Simulation summary

Within DFT-LDA, ordered Mo₀.₇₅W₀.₂₅S₂ (space group Imm2, no. 44) is found to have a V/N of 16.9 A^3/atom.

geikielite (MgTiO3) (space group R-3) (-3% uniaxial strain along [11-20]) was studied in rigid-ion Morse (force field), where its V/N equals 10.4 A^3/atom. Experimentally, unstrained MgTiO3 (R-3) has a volume of 10.25 Å³/atom (diffraction).

ordered TaW₀.₅Mo₀.₅C₂ (space group Amm2, no. 38) (-1.5% (010) biaxial strain) was studied in PET-OMat-S (machine-learned potential), where its V/N equals 10.7 A^3/atom.

Within PBE+D3, H-LaBO3 (space group P21/m) (+1% uniaxial strain along [001]) is found to have a V/N of 12.9 A^3/atom. In experiments on unstrained LaBO3 (P21/m), the volume is 12.86 Å³/atom (diffraction).

Within r2SCAN meta-GGA, TiN (space group P6₃/mmc, no. 194) is found to have a V/N of 9.5 A^3/atom. Measurements on TiN (Fm-3m) find a volume of 9.49 Å³/atom (diffraction).

ordered Zr₀.₅Ti₀.₅O₂ (space group Cmmm, no. 65) was studied in PET-MAD-S 1.6 (machine-learned potential), where its V/N equals 11.6 A^3/atom.

Within rSCAN, rock-salt PbTe (space group Fm3̄m, no. 225) is found to have a V/N of 34.8 A^3/atom. Experiment gives it a volume of 33.61 Å³/atom (298 K, diffraction).

Within rSCAN, YLuSi₂O₇ (space group C2, no. 5) is found to have a V/N of 12.8 A^3/atom.